Computed values

r²SCAN predicts that MoN2 (molybdenum dinitride) in P63/mmc has a G-modulus of 217 GPa, a Young's modulus E of 539 GPa, a Poisson ratio of 0.24, a density ρ of 7.27 g/cm^3, an incompressibility K of 337 GPa and a universal elastic anisotropy index of 0.37. Experimentally, MoN2 (3-layer polytype, R3m) has a bulk modulus of 77 GPa (powder, 300 K, synchrotron XRD in diamond-anvil cell).
r2SCAN+rVV10 gives Se2S in C2 a G-modulus of 10.1 GPa, a Young's modulus E of 25.8 GPa, a Poisson ratio of 0.27, a density ρ of 4.04 g/cm^3, an incompressibility K of 13.3 GPa and a universal elastic anisotropy index of 9.1.
r2SCAN+rVV10 predicts that C12H26N2O10 in P-1 has a G-modulus of 9.5 GPa, a Young's modulus E of 24.7 GPa, a Poisson ratio of 0.31, a density ρ of 1.52 g/cm^3, an incompressibility K of 15.5 GPa and a universal elastic anisotropy index of 3.7.
r²SCAN gives Y8CuZn2 in C2/m a G-modulus of 21.7 GPa, a Young's modulus E of 57.0 GPa, a Poisson ratio of 0.31, a density ρ of 5.08 g/cm^3, an incompressibility K of 50.4 GPa and a universal elastic anisotropy index of 2.3.
r2SCAN+U predicts that FeGe2O4 in Imma has a G-modulus of 51.3 GPa, a Young's modulus E of 137 GPa, a Poisson ratio of 0.34, a density ρ of 5.31 g/cm^3, an incompressibility K of 133 GPa and a universal elastic anisotropy index of 1.7.
r²SCAN predicts that Co4Ga in P-1 has a G-modulus of 66.4 GPa, a Young's modulus E of 178 GPa, a Poisson ratio of 0.34, a density ρ of 8.90 g/cm^3, an incompressibility K of 183 GPa and a universal elastic anisotropy index of 5.1.
r²SCAN gives Y3Rh7P2 in Cmmm a G-modulus of 59.5 GPa, a Young's modulus E of 160 GPa, a Poisson ratio of 0.34, a density ρ of 8.64 g/cm^3, an incompressibility K of 167 GPa and a universal elastic anisotropy index of 0.27.
r2SCAN+rVV10 predicts that NiAsTe4 in P2/m has a G-modulus of 12.9 GPa, a Young's modulus E of 34.8 GPa, a Poisson ratio of 0.35, a density ρ of 6.85 g/cm^3, an incompressibility K of 33.8 GPa and a universal elastic anisotropy index of 0.84.
r²SCAN predicts that BiMgF5 in C2/c has a G-modulus of 28.9 GPa, a Young's modulus E of 77.0 GPa, a Poisson ratio of 0.33, a density ρ of 5.19 g/cm^3, an incompressibility K of 75.6 GPa and a universal elastic anisotropy index of 4.4.
r²SCAN gives Nb3VMn4 in P4/mmm a G-modulus of 74.7 GPa, a Young's modulus E of 191 GPa, a Poisson ratio of 0.28, a density ρ of 7.91 g/cm^3, an incompressibility K of 138 GPa and a universal elastic anisotropy index of 0.59.
r²SCAN gives SrNb6Sn6 in P6/mmm a G-modulus of 71.5 GPa, a Young's modulus E of 178 GPa, a Poisson ratio of 0.24, a density ρ of 7.90 g/cm^3, an incompressibility K of 114 GPa and a universal elastic anisotropy index of 0.04.
r²SCAN predicts that Nb2VW2Mo4 in C2/m has a G-modulus of 100 GPa, a Young's modulus E of 266 GPa, a Poisson ratio of 0.32, a density ρ of 11.5 g/cm^3, an incompressibility K of 250 GPa and a universal elastic anisotropy index of 0.37.
r2SCAN+rVV10 gives K2AuAsS4 in P21/m a G-modulus of 9.7 GPa, a Young's modulus E of 25.3 GPa, a Poisson ratio of 0.30, a density ρ of 3.79 g/cm^3, an incompressibility K of 20.4 GPa and a universal elastic anisotropy index of 2.7.
r²SCAN gives Sc3VC3 in Cmcm a G-modulus of 82.1 GPa, a Young's modulus E of 206 GPa, a Poisson ratio of 0.26, a density ρ of 3.82 g/cm^3, an incompressibility K of 138 GPa and a universal elastic anisotropy index of 0.52.
r²SCAN gives Ti6TaMo2 in C2/m a G-modulus of 57.9 GPa, a Young's modulus E of 153 GPa, a Poisson ratio of 0.32, a density ρ of 7.25 g/cm^3, an incompressibility K of 142 GPa and a universal elastic anisotropy index of 0.11.
r²SCAN predicts that CrTi3(PO4)6 in R3 has a G-modulus of 40.3 GPa, a Young's modulus E of 97.3 GPa, a Poisson ratio of 0.21, a density ρ of 2.87 g/cm^3, an incompressibility K of 54.5 GPa and a universal elastic anisotropy index of 1.1.
r²SCAN predicts that Ho2Au2In in P4/mbm has a G-modulus of 36.7 GPa, a Young's modulus E of 97.4 GPa, a Poisson ratio of 0.33, a density ρ of 12.2 g/cm^3, an incompressibility K of 93.2 GPa and a universal elastic anisotropy index of 0.46.
r²SCAN predicts that LaSnB12 in Fm-3m has a G-modulus of 107 GPa, a Young's modulus E of 264 GPa, a Poisson ratio of 0.24, a density ρ of 4.43 g/cm^3, an incompressibility K of 168 GPa and a universal elastic anisotropy index of 1.7.
r²SCAN gives CaGaAs in Cmcm a G-modulus of 44.6 GPa, a Young's modulus E of 106 GPa, a Poisson ratio of 0.19, a density ρ of 4.35 g/cm^3, an incompressibility K of 57.2 GPa and a universal elastic anisotropy index of 0.05.
r²SCAN gives Sc2MnZn in P4/mmm a G-modulus of 38.6 GPa, a Young's modulus E of 98.0 GPa, a Poisson ratio of 0.27, a density ρ of 4.60 g/cm^3, an incompressibility K of 71.0 GPa and a universal elastic anisotropy index of 2.0.
r2SCAN+rVV10 predicts that K3Bi5Cu2S10 in Pnnm has a G-modulus of 21.8 GPa, a Young's modulus E of 55.3 GPa, a Poisson ratio of 0.27, a density ρ of 5.33 g/cm^3, an incompressibility K of 38.6 GPa and a universal elastic anisotropy index of 0.40.
r²SCAN predicts that BaCu2Ga3 in Cmcm has a G-modulus of 48.2 GPa, a Young's modulus E of 119 GPa, a Poisson ratio of 0.24, a density ρ of 7.03 g/cm^3, an incompressibility K of 75.0 GPa and a universal elastic anisotropy index of 0.08.
r²SCAN predicts that CuInAl4Se8 in C2 has a G-modulus of 24.6 GPa, a Young's modulus E of 61.8 GPa, a Poisson ratio of 0.26, a density ρ of 4.39 g/cm^3, an incompressibility K of 42.1 GPa and a universal elastic anisotropy index of 0.93.
r²SCAN predicts that Ta6O13 in C2/m has a G-modulus of 52.8 GPa, a Young's modulus E of 145 GPa, a Poisson ratio of 0.37, a density ρ of 8.42 g/cm^3, an incompressibility K of 185 GPa and a universal elastic anisotropy index of 5.1.